DFT results

Crystal; Symmetry; Case; Method; VBM depth below vacuum [eV]; measured
monoclinic WMoS2Se2; Cm; two-dimensional crystal, 1 ML; PBE+D3(BJ); 5.43; -
tetragonal SiHfO4(100) surface; P4/nbm; film thickness 10.1 Å; DFT (PBEsol); 7.53; -
tetragonal BaZn2P2(101) surface; I4/mmm; film thickness 11.4 Å; optB88-vdW; 4.84; BaZn2P2 (I4/mmm): ionisation energy = 4.9 eV (powder, photoelectron yield spectroscopy)
lonsdaleite Ge(10-10) surface; -; d_slab = 3.5 Å, hydrogen termination; DFT-LDA; 4.46; -
monoclinic InSe; C2/m; two-dimensional crystal, 3 layers thick; HSE06@PBE; 5.84; -
trigonal InGaN2(11-20) surface; P3m1; film thickness 6.8 Å; DFT (PBE); 5.50; -
GeS; -; sheet; HSE03; 4.70; -
delta-GaSe; P63mc; two-dimensional crystal, 2 layers thick; DFT-LDA; 5.55; GaSe (P-6m2): ionisation energy = 5.4 eV (ultraviolet photoemission in ultrahigh vacuum)